| Crystal | Symmetry | System | Theory | Result | measured |
|---|---|---|---|---|---|
| ZrLu₂CaS₆ | C2/c | - | r²SCAN+rVV10 | magnetic moment 0.0 μB/atom | - |
| Ag2BiO4 | C2/c | - | r²SCAN | bulk modulus 134 GPa | - |
| WTiC₂ | P-6m2 | - | r²SCAN | volume 10 Å³/atom | - |
| CdMgSr₂Sb₂Te | R3m | - | r²SCAN+rVV10 | bulk modulus 41 GPa | - |
| La3MnSi5 | P-62m | - | r²SCAN | largest atomic moment 3.22 μB; magnetisation 0.15 T; size of the spin polarisation at Fermi level 2 %; lead of parallel spins over the best other order 31 meV per magnetic atom | - |
| monoclinic thallium indium disulfide | - | - | the study of doping limits (r²SCAN, against HSE06's band edges) | n-type doping limit below the conduction-band bottom 0.40 eV | - |
| TlReO4 | I41/a | - | HSE | magnetic moment 0.0 μB/atom | - |
| Rb3VSe3S | Pnma | - | r²SCAN+rVV10 | magnetic moment 0.0 μB/atom | - |
| Y7MoSi8O28 | P1 | (-111) surface | r²SCAN | surface energy 1.2 J/m2 | - |
| AlInO₃ | Pnma | - | r²SCAN | bulk modulus 164 GPa | - |
| AcGe2 | I41/amd | - | r²SCAN | bulk modulus 66 GPa | - |
| BaSb2 | P21/m | - | r²SCAN | magnetic moment 0.0 μB/atom | - |
| Cr₂Ni₃O₆ | C2/m | - | r²SCAN+U | magnetic moment 0.0 μB/atom | - |
| MnCd5In | P1 | - | r²SCAN | formation energy 0.0 eV/atom | - |
| Ir2Sb3As3 | R-3 | (11-20) surface | r²SCAN+rVV10 | surface energy 1.4 J/m2 | - |
| ordered In₀.₈Al₀.₂N | I-4 | neutral N vacancy (V_{N}) | r²SCAN | change of the net moment by a vacancy 0.00 μB | - |
| Ca3Al2Hf2SiO12 | I-42d | - | HSE | calculated band gap 6.4 eV | - |
| ordered Sc₃In₀.₅Ga₀.₅(0001) slab | P-6m2 | - | r²SCAN | surface energy 1.3 J/m2 | - |
| indium borate | R32 | - | r²SCAN | calculated band gap 3.1 eV | InBO3 (R-3c): band gap = 5.4 eV (powder) |
| Au₄Cu | R-3m | - | r²SCAN | bulk modulus 153 GPa | - |
| AlMg₂CaSrLiN₄ | P2₁/m | - | an estimate of Ce³⁺'s light (r²SCAN+U ΔSCF and a learned potential's force constants) | estimated Stokes shift of Ce³⁺ 0.21 eV; estimated width of each of Ce³⁺'s two emission bands at 300 K 193 meV | - |
| Zn₃Ba₂Cs₂P₄(0001) slab | P-3m1 | - | r²SCAN | surface energy 0.2 J/m2 | - |
| Hf7Ta2N9 | Fm-3m | neutral N vacancy | r²SCAN | change of the net moment by a vacancy 0.00 μB | - |
| YIrSn2 | Cmcm | - | rev-vdW-DF2 | magnetic moment 0.0 μB/atom | - |
| ScZrTa2C4 | P2/m | - | r²SCAN | formation energy -0.9 eV/atom | - |
| GaBH4 | F-43m | - | r²SCAN+rVV10 | density 2.19 g/cm³; energy above competing phases 155 meV/atom; cohesive energy 3.01 eV/atom | - |
| AlCo₄Fe₃ | P4/mmm | - | r²SCAN | shear modulus 122 GPa; Young's modulus 305 GPa | - |
| W₆TeI₁₀ | R32 | - | r²SCAN+rVV10 | density 7.01 g/cm³; energy above competing phases 17 meV/atom; cohesive energy 4.12 eV/atom | - |
| Al₁₆Mg₈O₃₁ | R3m | - | HSE | calculated least direct gap 3.51 eV | - |
| Cu₃La₄LiO₄Se₄ | P-42m | - | r²SCAN | density 6.43 g/cm³; energy above competing phases -3 meV/atom; cohesive energy 5.50 eV/atom | - |
| Hg₃Bi₂OF₁₀ | P1 | - | r²SCAN+rVV10 | density 9.02 g/cm³; energy above competing phases 36 meV/atom; cohesive energy 3.18 eV/atom | - |
| In₂₄GeBi₂₂Te | P-4m2 | - | r²SCAN+rVV10 | shear modulus 17 GPa; Young's modulus 44 GPa | - |